DFT results

fluorite CdF2 [Fm-3m], -3.6% biaxial strain in the (001) plane by DFT (PBEsol) → volume 12 Å³ per atom [measured: unstrained CdF2 (Fm-3m): volume = 13.03 Å³/atom (diffraction)]
VSnSe4 [P-3m1] by DFT-LDA → net magnetic moment 0.2 μB per atom
Ga<sub>5</sub>Sc<sub>3</sub>N<sub>8</sub> [P3m1, #156] by r2SCAN meta-GGA → hole mass (harmonic mean over directions) 0.696 m_e
GeBiGaS<sub>4</sub> [I-4m2, #119], under 1.5 GPa pressure by LAK → density of states within about 0.2 eV of the Fermi level 0.063 states/eV per atom
LiCrAsI [P3m1] by TPSS → net magnetic moment 0.8 μB per atom
InGa<sub>4</sub>AlN<sub>6</sub> [Cm, #8] by DFT (PBE) → formation energy -0.4 eV per atom
GeC<sub>3</sub>Si<sub>6</sub> [Cm, #8], +2% biaxial (001) strain at constant perpendicular cell length by DFT (PBEsol) (remark: doubtful) → energy relative to the unstrained cell 9.740 meV/atom
D022 vanadium trialuminide by DFT (PBEsol) → density 3.797 g/cm³, mean distance to the nearest neighbour 2.644 Å, lattice constant a 3.739 Å, lattice constant c 8.249 Å, mean distance from the V site to its 12 nearest neighbours 2.737 Å [measured: a = 3.78, c = 8.321 Å (diffraction)]
PdS2 [Pbca] by vdW-DF-C09 (remark: doubtful: it relaxed to a cell whose proportions differ from the given one's by over 8%) → volume 17 Å³ per atom [measured: volume = 18.99 Å³/atom (diffraction)]
LaBiV<sub>2</sub>O<sub>7</sub> [Imma, #74] by PBE+U → formation energy -2.6 eV per atom
W3MoS6Te2 [Pm], -0.75% biaxial strain in the (001) plane by r2SCAN+D3(BJ) → mean electron effective mass 0.62 electron masses
Mg<sub>2</sub>CdZnTe<sub>4</sub> [Pm, #6] by DFT (PBEsol) → hole mass (harmonic mean over directions) 0.240 m_e, shear modulus (Hill average) 14.42 GPa, Young's modulus (Hill average) 38.69 GPa
NiCuZn2 [Pmmm], +2.4% biaxial strain in the (010) plane, other dimensions held by PET-OMat-S (machine-learned potential) → lowest optical phonon at the zone centre (negative if imaginary) 121.7 cm⁻¹
NaTl-type LiZn [Fd-3m] by DFT (PBE) → volume 14 Å³ per atom [measured: volume = 15.14 Å³/atom (diffraction)]
CsCl-type ruthenium monosilicide [Pm-3m, #221] by r2SCAN meta-GGA → shear modulus (Hill average) 117.2 GPa, Young's modulus (Hill average) 309.0 GPa, energy relative to the P213 structure 12.08 meV/atom
Rb<sub>2</sub>KVO<sub>8</sub> [I-42m, #121] by r2SCAN meta-GGA (remark: doubtful) → hole mass (harmonic mean over directions) 4.476 m_e
CsKF<sub>2</sub> [P4/mmm, #123] by mBJ (remark: doubtful) → hole mass (harmonic mean over directions) 1.880 m_e
PtNiGeSi [Pm, #6], -2% biaxial strain parallel to (010) by DFT (PBE) → volume 14 Å³ per atom
Fe<sub>4</sub>Pd [Fmmm, #69] by MACE-MPA-0 (machine-learned potential) → shear modulus (Hill average) 64.49 GPa, Young's modulus (Hill average) 173.1 GPa, Poisson's ratio (Hill average) 0.342, longitudinal speed of sound in a polycrystal 5.616 km/s, transverse speed of sound in a polycrystal 2.751 km/s, elastic Debye temperature 392.7 K
hexagonal boron nitride, +3% axial strain along [1-100] at fixed cross-section by rev-vdW-DF2 → mean distance to the nearest neighbour 1.465 Å, shortest distance from B to its first shell of neighbours 1.465 Å, longest distance from B to its first shell of neighbours 1.487 Å
CdZn<sub>2</sub>O<sub>3</sub> [Cm, #8], +3% uniaxial strain parallel to [100] by PBE+D3 → volume 14 Å³ per atom
beta-Y2Si2O7 [C2/m] by DFT (PBE) → formation energy -3.2 eV per atom
Cs<sub>2</sub>PbTe<sub>3</sub> [Cmcm, #63] by DFT (PBE) → density of states within about 0.4 eV of the Fermi level 0.331 states/eV per atom
distrontium cuprate [Immm, #71], +1% biaxial strain parallel to (001) by DFT (PBEsol) → lattice constant a 3.530 Å, lattice constant b 3.955 Å, lattice constant c 12.44 Å, density 5.484 g/cm³, mean distance to the nearest neighbour 2.115 Å, shortest distance from Sr to its first shell of neighbours 2.472 Å [measured: Sr2CuO3 (orthorhombic chain cuprate, Immm): a = 12.72, b = 3.904, c = 3.496 Å (powder X-ray diffraction, on the paper's own axes)]
tantala [Pmm2, #25], +3.6% biaxial (001) strain at constant perpendicular cell length by PBE0@PBE → calculated smallest direct gap 4.841 eV [measured: unstrained Ta2O5 (Amm2): band gap = 4.0 eV (powder, diffuse reflectance)]
t-tellurium by MACE-MPA-0 (machine-learned potential) (remark: doubtful: it relaxed to a cell whose proportions differ from the given one's by over 8%) → bulk modulus 42 GPa [measured: bulk modulus = 23 GPa (measurement temperature between 1 and 300 K)]
spinel cadmium chromite, spins antiparallel between neighbouring (001) planes by r2SCAN meta-GGA → largest spin moment on one atom 2.853 μB
In<sub>4</sub>Al<sub>2</sub>N<sub>3</sub>As<sub>3</sub> [Cm, #8] by DFT-LDA → volume 19 Å³ per atom
Y2ScBN4 [I4/mmm] by SevenNet-l3i5 (machine-learned potential) → elastic constant C44 83.87 GPa
sodium hexafluoroyttrate [Fm-3m, #225] by SevenNet-0 (machine-learned potential) → formation energy -3.1 eV per atom
Fe<sub>7</sub>Mn [P-6m2, #187] by MACE-MPA-0 (machine-learned potential) → shear modulus (Hill average) 93.28 GPa, Young's modulus (Hill average) 244.9 GPa, elastic constant C11 373.1 GPa, elastic constant C12 187.6 GPa, elastic constant C13 109.2 GPa, elastic constant C33 407.7 GPa
InGaN<sub>2</sub> [P3m1, #156], under 2 GPa pressure by DFT (PBE) → volume 14 Å³ per atom